AgF in P63/mmc, +2.4% biaxial strain in the (0001) plane | DFT-r2SCAN | theoretical energy gap 0.20 eV; vs measured: unstrained AgF (phase not stated): band gap = 2.8 eV (single crystal, indirect)
KHg2BSe2S2 in Pmn2_1 | HLE17 (remark: doubtful: the gap is so narrow that the bands may be crossed or inverted) | theoretical energy gap 0.13 eV
cubic BAs | DFT-HSE06 (remark: without LO-TO splitting) | top zone-centre optical mode 717 cm⁻¹; vs measured: highest zone-centre phonon = 698 cm⁻¹ (zinc blende, single crystal, 294 K, Raman spectroscopy)
ZrTiVSi6 in Cm | DFT-PBEsol (remark: without LO-TO splitting) | top zone-centre optical mode 362 cm⁻¹
YCuNiB2C in I-4m2 | SevenNet-l3i5 (machine-learned potential) | E_f -0.42 eV/atom
ordered Rb0.5Li0.5NaSe0.5S0.5 in Imm2 | DD-r2SCANH | theoretical energy gap 3.90 eV
TaWGe in P4/nmm | r2SCAN+SOC | E_f -0.04 eV/atom
Pt2ZrS4Te2 in P3m1, in the unit cell of Hf2ZrS4Te2 | r2SCAN+rVV10 | density of states N(E) averaged over approximately EF ± 0.2 eV 0.156 states/eV per atom
IrSbP in P21/c | DFT-HSE06 | volume 18.3 Å³/atom
GeAs2Te4 in R-3m | optB88-vdW | lowest q = 0 optical phonon frequency ν_opt (minus sign if imaginary) -64.53 cm⁻¹
TiZnAl2 in I4/mmm | SevenNet-l3i5 (machine-learned potential) | lowest q = 0 optical phonon frequency ν_opt (minus sign if imaginary) 93.34 cm⁻¹
Li2CdSnS4 in I-42m | PET-OMAD-S (machine-learned potential) | modulus of rigidity (Hill average) 15.84 GPa | E_Hill 41.93 GPa | C11 57.76 GPa | C12 40.13 GPa | C13 30.60 GPa | C33 45.49 GPa
La2ZnGa in P4/mmm | DFT-r2SCAN | density of states N(E) averaged over approximately EF ± 0.2 eV 0.927 states/eV per atom | average band velocity magnitude at EF 2.920 10⁵ m/s | unscreened plasma energy averaged over polarisation directions 3.394 eV | free-carrier plasma energy in the ab plane 3.117 eV | Drude plasma frequency for light polarized along c 3.889 eV | direction-averaged ρλ 20.56 10⁻¹⁶ Ω m²
TiNi in Pnma | DFT-HSE06 | E_f -0.38 eV/atom; vs measured: TiNi (phase not stated): formation enthalpy = -66.53 kJ/mol (298 K)
Nb2CuSi2 in Immm | MS-PBEl | volume 14.5 Å³/atom
Ta2Ti2Ir3Rh in Fmmm, in the unit cell of Ta2Mn2Ir3Rh | MACE-MPA-0 (machine-learned potential) (remark: without LO-TO splitting) | top zone-centre optical mode 249 cm⁻¹